compound; space group; system; theory; calculated smallest direct gap [eV]; measured
HgCdSe₂; P3m1; pressurized to 1 GPa; hybrid DFT (HSE06); 0.234; -
Ga₄PAs₃; Amm2; -1.5% isotropic strain within the (001) plane; PBE0@PBE; 2.334; Ga4PAs3 (alloy, F-43m): band gap 1.72 eV (film, photoluminescence)
HfTiO₄ (hafnium titanate); Pc; -; DFT-PBEsol; 3.365; -
half-Heusler TiPtSn; F4̄3m; -; PBE0; 2.823; -
Ga2TeSe; P-6m2; -3% biaxial strain in the (0001) plane, other dimensions held; HSE06@PBE; 1.326; GaTe0.5Se0.5 (alloy, monoclinic, C2/m): band gap 1.8 eV (nanostructure, photoluminescence)
TiSiO4; P-6m2; +3% uniaxial strain along [1-100]; HSEsol; 5.720; -
LiBS₂ (lithium metathioborate); P3m1; -1% axial strain in the [0001] direction; HSE06@PBE; 2.393; -
GaBNAs; P6̄m2; +2% axial strain in the [112̄0] direction; HSE06@PBE; 1.245; -
KTcO₄ (potassium pertechnetate); I4₁/a; pressurized to 3 GPa; mBJ; 3.934; -
AlGaN₂; P3m1; constrained to the AlInN₂ lattice; AM05; 1.547; -
Si₂CO₆; C2; -1% isotropic strain within the (001) plane; PBE0@PBE; 9.494; -
HfTiS4; P3m1; -; LDA+SOC; 0.375; -